DFT results

At the SevenNet-l3i5 (machine-learned potential) level, GaCoGe (space group F-43m) shows a V/N of 15.2 A^3/atom.
At the hybrid DFT (HSE06) level, Pb₂MgS₂Se (space group I4/mmm) (external pressure of 8 GPa) shows a calculated minimum vertical band gap of 1.429 eV.
At the DFT-PBEsol level, VAg₂PO₆ (space group C2/m) (+2% (010) biaxial strain, out-of-plane dimension fixed) shows an E_strain of 3.746 meV atom⁻¹ and an average in-plane stress (tensile positive) of 2.298 GPa.
At the hybrid DFT (HSE06) level, Zr₂SrBaO₆ (space group P-6m2) shows a maximum phonon frequency at Γ (simulation cell) of 861.3 cm^-1.
According to hybrid DFT (HSE06), IrCsTe₂ (space group P6₃/mmc) has an incompressibility of 49 GPa.
At the DFT-PBEsol level, NiAs-type MgTe (ε_biax = -3% in the (11-20) plane) shows a static k value of 17.5. Measurements on unstrained MgTe (β, wurtzite, P63mc) find a static permittivity of 6.1.
At the DFT-PBEsol level, Ta2SiGe (space group P2/m) shows an average distance from the Ta site to its 12 nearest neighbors of 2.860 Å.
According to HSEsol, NiPtIr₂ (space group I-4m2) (ε_biax = +1.5% in the (001) plane) has a V/N of 13.3 A^3/atom.
At the DFT (r2SCAN) level, ZrNbW2C2 (space group Pm) shows a density of states within about 0.2 eV of the Fermi energy of 0.382 states/eV per atom, a direction-averaged Drude plasma frequency of 3.874 eV and a ⟨ρλ⟩ (orientational average) of 16.15 10⁻¹⁶ Ω m².
According to SevenNet-0 (machine-learned potential), Nb₂TaLiO₈ (space group Cm) has a V/N of 13.9 A^3/atom.
At the hybrid DFT (HSE06) level, AlScCdSe₃Te (space group P1) shows a calculated minimum vertical band gap of 2.808 eV.
According to DFT (r2SCAN), NaCl-type ZnTe has a V/N of 23.5 A^3/atom. Experimentally, ZnTe (F-43m) has a volume of 28.22 Å³/atom (diffraction).